DFT results

At the hybrid DFT (HSE06) level, CdZn3Se4 (space group P-4m2) shows a volume of 24.5 Å³/atom.
According to DFT (r2SCAN), Pt2Ge2TeSe (space group P21, #4) (-1% uniaxial strain along [010]) has a volume of 19.6 Å³/atom.
According to MS0, In3O (space group P6322) has a volume of 20.6 Å³/atom.
According to hybrid DFT (HSE06), AuAlSiSe4 (space group I-4, #82) has a volume of 24.3 Å³/atom.
At the DFT-PBEsol level, BaPd2O4 (space group P21/m, #11) shows a volume of 14.1 Å³/atom.
At the DFT (r2SCAN) level, Ni2Pd4Cu3In3 (space group P3m1, #156) shows a volume of 14.7 Å³/atom.
At the rev-vdW-DF2 level, W2MoVTe8 (space group P3m1, #156) shows a volume of 25.4 Å³/atom.
According to MACE-MPA-0 (machine-learned potential), MnFe6 (space group C2/m, #12) (+3% uniaxial strain along [010]) (remark: not the ground state) has a volume of 11.0 Å³/atom.
According to SevenNet-l3i5 (machine-learned potential), Ba2NiO4 (space group Fd-3m, #227) has a volume of 17.9 Å³/atom.
At the DFT-PBEsol level, Zr2AgAuIn4 (space group Amm2, #38) shows a volume of 20.3 Å³/atom.
At the DFT (r2SCAN) level, Na2Ge4O9 (space group Pca21) shows a volume of 12.2 Å³/atom. In experiments on Na2Ge4O9 (P-3c1), the volume is 11.96 Å³/atom (295 K, diffraction).
According to DFT-PBEsol, Sn2GeTe3 (space group C2/c, #15) has a volume of 29.1 Å³/atom.